Ca2Ge2MgPb (P-4m2, tetragonal), +2.4% biaxial (110) strain at constant perpendicular cell length by DFT (r2SCAN) => calculated band gap 0.00 eV
CdGe2I6 (P-3m1, trigonal) by rev-vdW-DF2 => lattice constant a 4.244 Å, lattice constant c 20.72 Å, density 5.236 g/cm³, mean distance to the nearest neighbour 3.016 Å, shortest distance from Ge to its first shell of neighbours 3.019 Å, longest distance from Ge to its first shell of neighbours 3.021 Å
CdMg3O8Zn4 (Pm, monoclinic) by DFT (PBE) => volume 12.8 Å³ per atom
α-AlF3 (R-3c) by PET-OMat-S (machine-learned potential) => volume 11.6 Å³ per atom [expt.: volume 10.92 Å³/atom (diffraction)]
magnesium aluminum oxide (R3m, rhombohedral) by DFT (PBE) => lattice constant a 5.748 Å, lattice constant c 14.20 Å, density 3.490 g/cm³, mean distance to the nearest neighbour 1.880 Å, shortest distance from O to its first shell of neighbours 1.834 Å, longest distance from O to its first shell of neighbours 2.064 Å [expt.: MgAl2O4 (Fd-3m): density 3.57 g/cm³]
CaPb3 (Pm-3m, cubic) by DFT (PBE) => lattice constant a 4.966 Å, density 8.970 g/cm³, mean distance to the nearest neighbour 3.512 Å [expt.: a = 4.901 Å (X-ray diffraction)]
GeO4Si (P321, trigonal) by HSE06@PBE => calculated smallest direct gap 5.913 eV
Pt2Pb7Sn (Cm), -0.5% biaxial strain in the (001) plane by DFT (PBEsol) => volume 26.3 Å³ per atom
Co4Fe3Pd4Pt (Pmm2, orthorhombic) by SevenNet-0 (machine-learned potential) => lowest optical phonon at the zone centre (negative if imaginary) 54.70 cm⁻¹
Ga2SSe, two-dimensional structure by PBE+D3(BJ) (remark: doubtful) => electron affinity 3.69 eV
MgTe3 (P-42_1m, tetragonal) by DFT (PBEsol) => lowest optical phonon at the zone centre (negative if imaginary) 30.38 cm⁻¹
Ni3PdSi4 (Pm, monoclinic), under uniaxial strain of +2% in the [001] direction by DFT (PBE) (remark: doubtful: the k-mesh, or the interpolation on it, may be too coarse) => density of states within about 0.2 eV of the Fermi level 0.311 states/eV per atom
manganese diselenide (Pa-3, cubic) by DFT (PBE) (remark: not the ground state) => net moment 0.34 μB per atom [expt.: MnSe2 (P-3m1): saturation moment per atom 1.3 μB (monolayer, film, approximate, MBE-grown on GaSe-seeded GaAs)]
CdSSnTe (P3m1, trigonal) by PET-MAD-S 1.6 (machine-learned potential) => energy of formation -0.40 eV per atom
Fe4NiBi2 (I4/mcm) by DFT (PBE) => net moment 1.58 μB per atom
In2AlGaP3As (Pmm2), at 2 GPa by DFT (PBE) => lowest optical phonon at the zone centre (negative if imaginary) 63.25 cm⁻¹
F12GaRb4V (P-3m1, trigonal), under uniaxial strain of +3% in the [0001] direction by DFT (PBEsol) (remark: doubtful) => lattice constant c 10.49 Å
Ti2ZrMoS8 (C2/m) by LAK => calculated band gap 0.00 eV
Al6NbTa (P4/mmm, tetragonal) by PET-OMat-S (machine-learned potential) => volume 16.0 Å³ per atom
HfO6Sr2Zr (P4/mcc, tetragonal), +1.5% (001) biaxial strain by DFT (PBE) => strain normal to the (001) plane -0.731 %
CuIr3Ni2 (P3m1, trigonal) by PET-OMat-S (machine-learned potential) => elastic constant C44 74.36 GPa, Poisson's ratio (Hill average) 0.316, longitudinal speed of sound in a polycrystal 4.879 km/s, transverse speed of sound in a polycrystal 2.532 km/s, elastic Debye temperature 357.3 K
SrHF (F-43m), -0.75% biaxial strain in the (001) plane by AM05 => volume 16.1 Å³ per atom
ZrSi4C3Ge2 (R3m), at 9 GPa by DFT (PBE) (remark: doubtful: the cells may differ in a second way, such as a distortion that only some of them made, so their differences needn't come from the stated change) => density of states within about 0.2 eV of the Fermi level 0.359 states/eV per atom
Sc2InN3 (P4/mmm), +1.5% uniaxial strain along [001] by DFT (PBEsol) => mean transverse strain -0.358 %
nickel(II) tungstate (P2/c, monoclinic), opposite spins on successive (100) layers by vdW-DF => largest spin moment on one atom 1.546 μB, energy relative to the ferromagnetic start -25.61 meV per Ni atom [expt.: NiWO4 (P2/c): ordered moment 2.25 μB (single crystal, for Ni, single-crystal neutron diffraction)]
BaO6PbSn2 (Amm2, orthorhombic) by hybrid DFT (HSE06) => calculated smallest direct gap 3.398 eV
Cd2GeN4Si (Pc, monoclinic) by SevenNet-0 (machine-learned potential) (remark: without LO-TO splitting) => top optical phonon 819 cm⁻¹
ScBiAl2O6 (R3) by DFT (PBE) => lattice constant a 5.273 Å, lattice constant c 13.37 Å, density 6.251 g/cm³, mean distance to the nearest neighbour 1.972 Å, shortest distance from O to its first shell of neighbours 1.886 Å, longest distance from O to its first shell of neighbours 2.346 Å
BaO3W (Pm-3m, cubic) by PET-OMAD-S (machine-learned potential) => lowest optical phonon at the zone centre (negative if imaginary) 119.2 cm⁻¹
CoNiTe2 (P-3m1, trigonal), under uniaxial strain of +2% in the [0001] direction by DFT (r2SCAN) => lowest optical phonon at the zone centre (negative if imaginary) 92.07 cm⁻¹
cubic calcium zirconium oxide by DFT (PBE) (remark: doubtful) => hole mass (harmonic mean over directions) 1.317 m_e
Cl2InLi (R-3m, rhombohedral), under 9 GPa pressure by DFT (PBE) => calculated band gap 0.71 eV